Computed values

r²SCAN gives the monoclinic GaAlAsP (0 1 0) surface [Cm, no. 8] (17.7 Å thin film) an ionization energy of 5.56 eV.
PBE+D3(BJ) predicts that Zn substituting for In in InS [P63/mmc] (1 in 16) has a ΔE_sub of 0.68 eV.
PET-OMAD-S+D3(BJ) (machine-learned potential) gives the (11-20) surface of MgZn3S2Te2 [P3m1] (8.3 Å film) a specific surface energy of 0.56 J/m^2.
SCAN gives Ti replacing Ta (site 2 of 2) in monoclinic ordered Ta0.5Nb0.5P [Cm, no. 8] (with 16.7% titanium) a theoretical energy gap between occupied and unoccupied states of 0.000 eV.
rev-vdW-DF2 gives a neutral Se-on-Te antisite defect in trigonal CrSeTe [P3m1, no. 156] (cell size N_atoms = 27) a mean outward displacement of first-shell atoms from the defect site of -0.086 Å and a largest atomic shift in the host crystal of 0.094 Å.
LDA predicts that the (11-20) surface of BeMgO2 [P3m1] (4.5 Å film) has an ionization energy of 5.81 eV.
GGA-PBEsol gives a neutral C monovacancy in rhombohedral Zr2CSe [R-3m, no. 166] (28-atom supercell, elemental reference states) an energy of formation of 3.19 eV.
PET-MAD-S 1.6 (machine-learned potential) gives a neutral B vacancy in BC2As [Pmm2] (under +1% of biaxial strain in the (100) plane, 32-atom cell, from the pure elements) an energy of formation of 0.42 eV.
GGA-PBEsol gives the rhombohedral Ba2OS (11-20) surface [R-3m, no. 166] (4.1 Å thin film) a theoretical direct band gap of 2.353 eV.
HSE gives the (10-11) surface of BeF2 [P6222] (6.6 Å film) a CBM depth below vacuum of 2.03 eV.
GGA-PBEsol gives the (11-20) surface of Cr2SbTe [P-6m2] (4.0 Å film) a specific surface energy of 0.70 J/m^2.
rev-vdW-DF2 gives a two-dimensional crystal of orthorhombic germanium monosulfide (2-layer-thick film) an energy of cleavage of 0.51 J/m^2.
GGA-PBE predicts that the 15R-zinc sulphide (11-20) surface (5.8 Å thin film) has a mean distance to the closest neighbouring atom of 2.294 Å, a slab thickness d between the centres of the outermost atoms of 4.113 Å and a shortest interatomic distance of 2.262 Å.
r²SCAN predicts that the (11-20) surface of NbSiC2 [P63mc] (6.4 Å film) has an ionization energy of 4.22 eV.
AM05 predicts that orthorhombic In3AlSb2As2 [Pmm2, no. 25] has a theoretical energy band gap of 0.00 eV.
GGA-PBEsol predicts that the orthorhombic HfMoSi (0 1 0) surface [Pnma, no. 62] (6.9 Å thin film) has a WF of 4.03 eV.
SevenNet-l3i5 (machine-learned potential) gives F substituting for O (site 3 of 4) in BaSrTi2O6 [P4mm] (1 in 18) a ΔE_sub of -0.74 eV.
r²SCAN predicts that F replacing O (4-fold site) in rhombohedral Sc2ZnGeO6 [R3, no. 146] (with 16.7% fluorine) has a net spin magnetic moment per cell of 0.991 μ_B and a maximum atom-resolved spin moment of 0.136 μ_B.
r²SCAN gives the tetragonal Ga2AlSb3 (1 0 0) surface [I-4m2, no. 119] (4.4 Å thin film) an ionization energy of 5.16 eV.
LDA predicts that monoclinic SbTaSe4 [Cm, no. 8] has a near-Fermi-level density of states (DOS, window half-width ≈ 0.2 eV) of 0.344 states/eV per atom.
r²SCAN gives the covellite copper monosulfide (0001) surface (22.0 Å thin film) (remark: doubtful: it includes the strain energy of another functional's geometry) a specific surface energy of 0.69 J/m^2.
HSE06@PBE predicts that the (11-20) surface of CsRbI2 [R-3m] (10.8 Å film) has an ionization energy of 5.91 eV.
r²SCAN gives the (101) surface of PdPb2 [I4/mcm] (6.7 Å film) a WF of 3.99 eV.
PBE0@PBE predicts that the rhombohedral GaAlO3 (0001) surface [R-3, no. 148] (17.9 Å thin film) has a theoretical direct band gap of 6.086 eV. When GaAlO3 (alloy, R-3c) is measured, the band gap is 6.45 eV (film, XPS energy-loss onset).
PBE+D3(BJ) predicts that a neutral Se-on-S antisite defect (site 1 of 5) in monoclinic ordered MoS1.25Se0.75 [Pm, no. 6] (24-atom supercell, elemental reference states) has an energy of formation of 0.50 eV.
SCC-DFTB (tight binding) predicts that the hcp silver (0001) surface [P63/mmc, no. 194] (11.8 Å thin film) has a near-Fermi-level density of states (DOS, window half-width ≈ 0.2 eV) of 0.362 states/eV per atom.
PET-OMat-S (machine-learned potential) gives orthorhombic Ru2Ni3Si10 [Immm, no. 71] a volume of 14.1 A^3/atom.
GGA-PBEsol predicts that Ni replacing Co in rhombohedral lanthanum cobaltite (1 of 8 replaced) has a ΔE_sub of 0.36 eV.
HSE06@PBE predicts that the tetragonal Rb2CaH4 (0 0 1) surface [I4/mmm, no. 139] (7.3 Å thin film) has a theoretical energy band gap of 4.04 eV.
r²SCAN predicts that the tetragonal AuTlSe2 (1 0 0) surface [I-4m2, no. 119] (5.5 Å thin film) has a specific surface energy of 0.14 J/m^2.
GGA-PBE gives the (110) surface of YCu [Pm-3m] (12.1 Å film) a specific surface energy of 1.08 J/m^2.
r²SCAN gives the hexagonal Li2Pt (11-20) surface [P6/mmm, no. 191] (8.3 Å thin film) a theoretical energy band gap of 0.00 eV.